At the MACE-MPA-0 (machine-learned potential) level, PbTiSrBaO6 [No. 216] (remark: without LO-TO splitting) shows a highest zone-center phonon of 719 cm⁻¹.
According to PET-OMAD-S (machine-learned potential), SnIn2Ca [No. 123] (remark: without LO-TO splitting) has a highest zone-center phonon of 186 cm⁻¹.
According to r²SCAN, rock-salt BaS [Fm-3m] (remark: without LO-TO splitting) has a highest zone-center phonon of 148 cm⁻¹. When it is measured, the highest zone-centre phonon is 150 cm⁻¹ (infrared reflection TO mode).
At the LDA level, Al2GaAsSb2 [No. 156] (remark: without LO-TO splitting) shows a highest zone-center phonon of 341 cm⁻¹.